DFT results

HfTiZr2Ta4Ge4 (P4mm, tetragonal), uniaxial strain ε = -1% along [100] / r2SCAN / lattice parameter c 14.69 Å / mass density 10.85 g cm⁻³ / average nearest-neighbour interatomic distance 2.742 Å / smallest first-neighbour distance of hafnium 2.789 Å / d_max from Hf to its first coordination shell 2.799 Å / average Poisson strain 0.429 %
SnHg3Se4 (I-42m, tetragonal), uniaxial strain ε = -1% along [100] / HSE06 / lattice parameter c 12.67 Å / mass density 6.812 g cm⁻³ / average nearest-neighbour interatomic distance 2.712 Å / smallest first-neighbour distance of tin 2.878 Å / d_max from Sn to its first coordination shell 2.878 Å / average Poisson strain 0.416 %
Ag6AsPO8 (R3), -1.5% biaxial strain in the (10-10) plane / r2SCAN / lattice parameter c 10.41 Å / mass density 6.542 g cm⁻³ / average nearest-neighbour interatomic distance 1.861 Å / smallest first-neighbour distance of silver 2.231 Å / d_max from Ag to its first coordination shell 2.521 Å / relative change in the (10-10) interplanar spacing 2.346 %
MgBe2Zn2S5 (R3m), -2% biaxial strain in the (10-10) plane / HSE06 / lattice parameter c 45.03 Å / mass density 3.129 g cm⁻³ / average nearest-neighbour interatomic distance 2.196 Å / smallest first-neighbour distance of beryllium 2.059 Å / d_max from Be to its first coordination shell 2.253 Å / relative change in the (10-10) interplanar spacing 1.773 %
beta-O (R-3m, rhombohedral) / r2SCAN+D3(BJ) (remark: doubtful) / lattice parameter c 10.92 Å / average nearest-neighbour interatomic distance 1.223 Å [measured: a = 3.307, c = 11.256 Å (β, 38 K)]
AlBN2 (P-6m2, hexagonal) / r2SCAN+rVV10 (remark: doubtful: two programs disagree under rev-vdW-DF2) / lattice parameter c 6.901 Å
PuB2C (R-3m, rhombohedral), biaxially strained by +4.5% in the (10-10) plane / PBEsol / lattice parameter c 11.09 Å / mass density 9.880 g cm⁻³ / average nearest-neighbour interatomic distance 1.751 Å / smallest first-neighbour distance of boron 1.486 Å / d_max from B to its first coordination shell 1.524 Å / relative change in the (10-10) interplanar spacing -1.789 % [measured: unstrained PuB2C (ThB2C-type rhombohedral, R-3m): a = 6.509, c = 10.818 Å (single crystal, 295 K, hexagonal setting, single-crystal X-ray diffraction)]
WNi8 (I4/mmm, tetragonal), uniaxial strain ε = -1.2% along [100] / r2SCAN / lattice parameter c 3.564 Å / mass density 11.08 g cm⁻³ / average nearest-neighbour interatomic distance 2.450 Å / smallest first-neighbour distance of tungsten 2.465 Å / d_max from W to its first coordination shell 2.501 Å / average Poisson strain 0.370 %